orthorhombic SmB₃O₆ (Pca2₁); hybrid DFT (HSE06) (remark: 4f levels left out); theoretical Eg: 7.23 eV
NaAg3Ti2Se6 (P31m); r2SCAN+rVV10; theoretical Eg: 0.59 eV
monoclinic KSbSeS (Cc); r2SCAN+rVV10; theoretical Eg: 1.53 eV
monoclinic Ag₂In₂TeS₃ (C2); r2SCAN+rVV10; theoretical Eg: 0.73 eV
monoclinic ScIrSe₃ (P2₁/c), NSP calculation; DFT (r2SCAN); theoretical Eg: 0.68 eV
K8Sr4Hg4BiSb3As4 (Pm); hybrid DFT (HSE06); theoretical Eg: 0.35 eV
orthorhombic Cu₂O₃ (Fdd2); DD-r2SCANH with spin-orbit coupling; theoretical Eg: 0.87 eV
orthorhombic HfCoAl₂ (Cmcm); DFT (r2SCAN); theoretical Eg: 0.00 eV
cubic SnTe₃O₈ (Ia3̄); HSEsol; theoretical Eg: 4.85 eV
trigonal NaSc(SeO₃)₂ (P3̄); hybrid DFT (HSE06); theoretical Eg: 5.53 eV [measured: NaSc(SeO3)2 (Pnma): optical gap = 5.5 eV (298 K, UV-vis diffuse reflectance)]
orthorhombic WMoSe₄ (Pmma); hybrid DFT (HSE06); theoretical Eg: 1.37 eV [measured: Mo0.5W0.5Se2 (monolayer, P63/mmc): optical gap = 1.65 eV (monolayer, 12 K, photoluminescence)]
tetragonal MgBe₃Te₄ (I4̄2m); G0W0 with spin-orbit coupling; theoretical Eg: 3.09 eV